Crystal & Space group & System & Functional & Remark & Volume [Å³/atom] & measured \\
\hline
LaNiO2 & P4/mmm & - & r²SCAN & - & 13.1 & - \\
Zr$_2$OS & No. 194 & - & r²SCAN & - & 14.7 & - \\
Al$_2$PSb & No. 156 & at 4 GPa & PET-MAD-S 1.6 (machine-learned potential) & - & 23.4 & - \\
MgCd$_3$Te$_4$ & No. 156 & - & PET-OMat-S (machine-learned potential) & - & 35.9 & - \\
Sc2Pb & P63/mmc & - & SevenNet-l3i5 (machine-learned potential) & - & 24.2 & - \\
Pt2Cu2AsPS4 & Cm & - & MACE-MPA-0 (machine-learned potential) & - & 17.5 & - \\
TiPd3Au2 & Cmmm & - & PBEsol & - & 15.3 & - \\
GeSiCSn & R3m & - & PBEsol & - & 18.4 & - \\
InGaAl2P4 & Cm & - & GFN1-xTB (tight binding) & - & 22.7 & - \\
Cs2H2SeS & Pm & - & PBEsol & - & 31.0 & - \\
Cu2CdSiSeTe3 & Cm & - & r²SCAN0+SOC & - & 26.5 & - \\
Pb5S4Te & P3m1 & - & MACE-MPA-0 (machine-learned potential) & - & 36.3 & - \\
Zn$_5$S$_3$Se$_2$ & No. 119 & - & PET-OMat-S (machine-learned potential) & - & 21.5 & - \\
Ti$_2$Pt$_2$NiCuAl$_2$ & No. 115 & -2% uniaxial strain along [001] & r²SCAN & - & 14.1 & - \\
YPdZnSi2 & I-4m2 & - & r²SCAN+SOC & - & 16.8 & - \\
Sn$_8$GeSi & No. 82 & - & PBEsol & - & 31.9 & - \\
silver trifluoride & No. 167 & - & LDA & doubtful: it relaxed to a cell whose proportions differ from the given one's by over 8% & 12.3 & - \\
Co$_6$Zn$_3$Si$_2$Ge & No. 65 & -2% biaxial strain in the (001) plane & r²SCAN & - & 11.0 & - \\
In2Al2PBi3 & P3m1 & - & SOGGA & - & 31.2 & - \\
HfTiGe$_4$ & No. 38 & +2.4% biaxial strain in the (001) plane & LDA & - & 16.6 & - \\
2H-ScCuO2 & P63/mmc & - & PET-MAD-S 1.6 (machine-learned potential) & - & 12.7 & volume = 12.78 Å³/atom (11 K, diffraction) \\
anti-ThCr2Si2-type La$_2$BiO$_2$ & - & - & PET-OMat-S (machine-learned potential) & - & 23.9 & - \\
Mg2AgGaTe4 & I-42m & - & r²SCAN+SOC & - & 32.3 & - \\
chalcopyrite cadmium tin arsenide & No. 122 & -1% biaxial strain in the (100) plane & PBEsol & - & 27.7 & - \\
Na$_2$AcYS$_4$ & No. 10 & - & MS0 & - & 25.0 & - \\
InGa$_4$P$_3$As$_2$ & No. 160 & +0.5% uniaxial strain along [11-20] & SevenNet-0+D3(BJ) (machine-learned potential) & - & 22.2 & - \\
TiIrRhCu & No. 216 & - & r²SCAN+SOC & - & 13.7 & - \\
Ca$_3$AlO & No. 221 & - & PBEsol & - & 21.9 & - \\
MgLi$_2$SbS$_4$ & No. 121 & - & HSE06 & - & 22.8 & - \\
Ca3La2 & R-3m & - & PBEsol & - & 37.9 & - \\
Ga$_4$Te$_3$Se & No. 156 & at 4.5 GPa & HSE06+D3(BJ) & - & 24.9 & - \\
Rb$_2$NbSeBr$_4$Cl & No. 107 & - & r²SCAN & - & 32.5 & - \\